Simulation summary

With LAK, we obtain for Bi₂Te₃ [No. 15] (remark: doubtful: it relaxed to a cell whose proportions differ from the given one's by over 8%) a volume of 42.1 Å³ per atom. Experiment gives Bi2Te3 (R-3m) a volume of 33.95 Å³/atom (diffraction).
Calculations on cubic SrZrO₃ with rev-vdW-DF2 yield a volume of 14.5 Å³ per atom. When SrZrO3 (Pnma) is measured, the volume is 13.79 Å³/atom (diffraction).